Simulation summary

Ru2NiAl2 (I4mm, #107), (1 1 0) surface, 8.3 Å thick film
functional: PBEsol
surface energy: 2.19 J/m2

In6TeS2Se3 (Cm, #8)
functional: LDA
theoretical largest eigenvalue gap in the neighborhood of the Fermi level: 0.271 eV
theoretical HOMO-LUMO energy gap ΔEHL: 0.271 eV

Ti3RuPd4 (P4/mmm, #123), neutral point defect Va_Ti (14-fold site), supercell size: 32 atoms, reference: pure elements
functional: SOGGA
remark: doubtful: it includes the strain energy of another functional's geometry
E_f: 3.93 eV

LaZrSbO6 (P312, #149)
functional: r²SCAN
cell volume per atom: 14.5 Å3/atom

LaPt2ZnSi (P4/nmm), Al substituting for Zn, 25% Al
functional: r2SCAN+SOC
density of states within about 0.4 eV of the Fermi energy: 0.637 states/eV per atom

Ti6AlGaC (F-43m, #216)
functional: SevenNet-l3i5 (machine-learned potential)
bulk elastic modulus: 119 GPa

B2 DyAl, (1 1 0) surface, 5.0 Å thick film
functional: PBEsol+SOC
electron work function: 3.03 eV

ordered In0.5Ga0.5AlO3 (C2/c, #15)
functional: r2SCAN+D3(BJ)
cell volume per atom: 11.5 Å3/atom

TaNbO5 (Cc, #9), neutral point defect H_i, cell size N_atoms = 28
functional: HISS
theoretical largest eigenvalue gap in the neighborhood of the Fermi level: 3.189 eV
theoretical HOMO-LUMO energy gap ΔEHL: 2.182 eV
cell spin magnetic moment: 1 μB
maximum spin magnetic moment on a single atom: 0.459 μB

AuCu2Sn3 (R-3), (11-20) surface, 10.9 Å film
functional: PBEsol
theoretical Eg: 0.00 eV

Ba2ThS6 (P42/nmc, #137)
functional: PET-OMat-S (machine-learned potential)
cell volume per atom: 27.7 Å3/atom
lab value: volume = 26.68 Å³/atom (100 K, diffraction)

IrGaS (Pmn21, #31)
functional: PBEsol
theoretical largest eigenvalue gap in the neighborhood of the Fermi level: 0.591 eV
theoretical HOMO-LUMO energy gap ΔEHL: 0.591 eV